Crystal  Space group  Case  Functional  Remark  Result  observed
ferroelectric sodium nitrite  -  -  HSE06@PBE  doubtful  calculated largest energy gap near the Fermi level 4.347 eV  optical gap = 3.14 eV (293.15 K, optical absorption edge)
InAl4As4Sb  No. 44  Ga-on-Al substitution (Ga_Al) (site 2 of 4), site fraction 1/12  PBEsol  -  calculated largest energy gap near the Fermi level 0.979 eV; calculated electronic gap between occupied and empty levels 0.979 eV  -
Gd4TiO4Se4  No. 12  -  r²SCAN  doubtful  calculated largest energy gap near the Fermi level 0.578 eV; calculated electronic gap between occupied and empty levels 0.578 eV  band gap = 0.38 eV (polycrystal, transport gap)
wurtzite GaP  P63mc  neutral Ga vacancy, 36-atom cell  HSE03  -  calculated largest energy gap near the Fermi level 1.163 eV; calculated electronic gap between occupied and empty levels 0.105 eV; cell spin magnetic moment 3 μB; maximum site-projected spin moment 0.271 μB  GaP (P63mc): band gap = 2.19 eV (nanostructure, film, 10 K, photoluminescence excitation)
GaB5As6  No. 8  -  r²SCAN  -  calculated largest energy gap near the Fermi level 0.733 eV; calculated electronic gap between occupied and empty levels 0.733 eV  -
HfTi2GeO8  No. 10  -  mBJ  -  calculated largest energy gap near the Fermi level 2.839 eV; calculated electronic gap between occupied and empty levels 2.839 eV  -
InGa2Al3As6  No. 6  Zn-on-Ga substitution (Zn_Ga) (site 1 of 2), site fraction 1/4  RPBE+D3  -  calculated largest energy gap near the Fermi level 0.917 eV; calculated electronic gap between occupied and empty levels 0.000 eV  -
MgZnSSe  No. 156  neutral Mg vacancy defect (Vac_Mg), 36-atom supercell  PBEsol  doubtful  calculated largest energy gap near the Fermi level 1.506 eV  -